Calculated properties

Al5Ni2CoRu in Pmm2, No. 25, at 8 GPa by DFT-PBE (remark: doubtful) => net moment 0.21 μB per atom
BiLi2SbO4 in Pmma, No. 51 by DFT-PBE => density 6.183 g/cm³, mean distance to the nearest neighbour 2.144 Å, lattice constant a 4.497 Å, lattice constant b 4.326 Å, lattice constant c 11.28 Å, mean distance from the O site to its 6 nearest neighbours 2.359 Å
cubic GaSb by DFT-r2SCAN => volume 28.7 Å³ per atom
polar orthorhombic ZrO2, +1% biaxial strain in the (001) plane by DFT-PBEsol => lowest optical phonon at the zone centre (negative if imaginary) 121.9 cm⁻¹
RbGeI3 in Pm-3m, No. 221 by DFT-r2SCAN => energy of formation -0.98 eV per atom
Sn4Ir in Ccce, No. 68, +1.5% biaxial strain in the (001) plane by DFT-r2SCAN => calculated band gap 0.00 eV [experiment: unstrained Sn4Ir (I41/acd): band gap = 0 eV (a metal, no gap)]
ordered Hg0.5Zn0.5Te in R3m, No. 160 by DFT-PBEsol => lattice constant a 4.440 Å, lattice constant c 21.83 Å, density 6.968 g/cm³, mean distance to the nearest neighbour 2.676 Å
W3NbSe8 in Imm2, No. 44, -3% uniaxial strain along [001] by PBE+D3(BJ) => lattice constant a 3.341 Å, lattice constant b 25.42 Å, lattice constant c 5.573 Å, density 8.956 g/cm³, mean distance to the nearest neighbour 2.526 Å, shortest distance from W to its first shell of neighbours 2.514 Å
ordered Cd0.25Zn0.75O in Amm2, No. 38, +0.5% biaxial strain in the (001) plane by PET-OMAD-S (machine-learned potential) => energy relative to the unstrained cell 0.167 meV/atom, mean in-plane stress, positive in tension 0.410 GPa
NbTaO5 in Pmm2, No. 25 by DFT-PBE => volume 12.7 Å³ per atom
beta′-ZnCu by DFT-PBE => density 8.239 g/cm³, mean distance to the nearest neighbour 2.565 Å, lattice constant a 2.962 Å, mean distance from the Cu site to its 8 nearest neighbours 2.565 Å [experiment: density = 8.32 g/cm³ (zhanghengite, calculated from X-ray cell), a = 2.94 Å (β-brass, CsCl type, 298 K)]
ordered W0.8Mo0.2N in P-6m2, No. 187, -1% uniaxial strain along [0001] by DFT-r2SCAN => calculated band gap 0.00 eV
NiB in P6_3/mmc, No. 194, +3% biaxial strain in the (0001) plane by DFT-r2SCAN => density of states within about 0.2 eV of the Fermi level 0.506 states/eV per atom, mean Fermi velocity 4.060 10⁵ m/s, energy relative to the unstrained cell 12.55 meV/atom, mean in-plane stress, positive in tension 8.018 GPa
PbZrBa2O6 in P4/mmm, No. 123 by DFT-r2SCAN => energy of formation -2.76 eV per atom
AlInCu2O4 in P2/m, No. 10, +1.5% uniaxial strain along [010] by DFT-PBEsol => energy relative to the unstrained cell 1.250 meV/atom, uniaxial stress, positive in tension 2.483 GPa
B1 KCl by GW (G0W0@PBE) => calculated smallest direct gap 8.048 eV [experiment: band gap = 8.4 eV (direct)]
Ruddlesden–Popper V3Sr4O10, +1% biaxial strain in the (001) plane by SevenNet-l3i5 (machine-learned potential) => energy relative to the unstrained cell 1.261 meV/atom, mean in-plane stress, positive in tension 1.605 GPa
orthorhombic perovskite TiBaO3 by DFT-PBEsol => volume 12.7 Å³ per atom [experiment: volume = 12.87 Å³/atom (diffraction)]
NiCaF5 in C2/c, No. 15 by PBE+U => largest spin moment on one atom 2.330 μB
double perovskite TiCa2SiO6, +1.2% uniaxial strain along [001] by PET-OMat-S (machine-learned potential) => energy relative to the unstrained cell 1.190 meV/atom, uniaxial stress, positive in tension 3.011 GPa
Hf2N in P4_2/mnm, No. 136, +2% biaxial strain in the (001) plane, other dimensions held by DFT-PBEsol => mean distance to the nearest neighbour 2.237 Å, shortest distance from Hf to its first shell of neighbours 2.237 Å, longest distance from Hf to its first shell of neighbours 2.262 Å
ordered HgTe0.25Se0.75 in P-43m, No. 215 by DFT-r2SCAN => lowest optical phonon at the zone centre (negative if imaginary) 15.89 cm⁻¹
GeHf2N4 in Pm, No. 6 by GLLB-SC => calculated smallest direct gap 2.927 eV
In3Ag2 in C2/m, No. 12, at 1 GPa by DFT-PBEsol => volume 20.8 Å³ per atom
NbBiCs4Br12 in R-3m, No. 166 by DFT-PBEsol => calculated band gap 0.50 eV
Hg2Zn2S3Se in R3m, No. 160 by DFT-PBE => density 6.055 g/cm³, mean distance to the nearest neighbour 2.429 Å, lattice constant a 4.085 Å, lattice constant c 40.26 Å, mean distance from the Zn site to its 4 nearest neighbours 2.441 Å
WReS3Te in P3m1 by DFT (LDA) => density of states within about 0.2 eV of the Fermi level 0.488 states/eV per atom, largest spin moment on one atom 0.001 μB
TaNbN2 in Cm, -1.2% uniaxial strain along [001] by PET-OMAD-S (machine-learned potential) => volume 11.2 Å³ per atom
Ni4CoMn3 in Cmmm, No. 65, +0.8% biaxial strain in the (001) plane by DFT-PBE (remark: doubtful) => net moment 1.84 μB per atom
antifluorite Rh2P by DFT-PBEsol => volume 13.7 Å³ per atom [experiment: volume = 13.90 Å³/atom (diffraction)]
TiV2NbO8 in Cmmm, -1.2% biaxial strain in the (100) plane by DFT-HSE06 => net moment 0.25 μB per atom
CdRbF3 in Pm-3m, No. 221, -1.5% biaxial strain in the (110) plane by RPBE => calculated smallest direct gap 4.348 eV